In<sub>2</sub>RuLi (Fm-3m, No. 225) by HSE06 => V/N 16.8 Å³ per atom [experimental value: volume = 16.69 Å³/atom (diffraction)]
PdWHf<sub>2</sub> (Cmmm, No. 65) by HISS => DOS within ~0.4 eV of E<sub>F</sub> 0.528 states/eV per atom
PbMgSnS3 (Imm2) by GGA-PBEsol (remark: without LO-TO splitting) => maximum zone-center phonon frequency (no LO-TO splitting) 248 cm^-1
RbBrF2 (R-3m), -2.25% biaxial strain in the (0001) plane by r2SCAN+D3(BJ) => static relative permittivity 4.9
BSe (R3m, No. 160) by LDA => calculated direct gap E<sub>g</sub>,dir 2.898 eV
ordered AlP<sub>0.5</sub>Sb<sub>0.5</sub> (Pmc2<sub>1</sub>, No. 26), uniaxially strained by +2.4% along [001], zero transverse strain by HISS => calculated band gap 1.75 eV
V<sub>2</sub>Ta<sub>2</sub>C<sub>3</sub> (R3m, No. 160) by r2SCAN+rVV10 => V/N 11.0 Å³ per atom
ZnIrBa<sub>2</sub>N (P4/mmm, No. 123), ε_[110] = +1%, uniaxial by GGA-PBEsol => DOS within ~0.2 eV of E<sub>F</sub> 0.447 states/eV per atom, E<sub>strain</sub> 0.232 meV per atom, uniaxial tensile stress (negative in compression) 0.281 GPa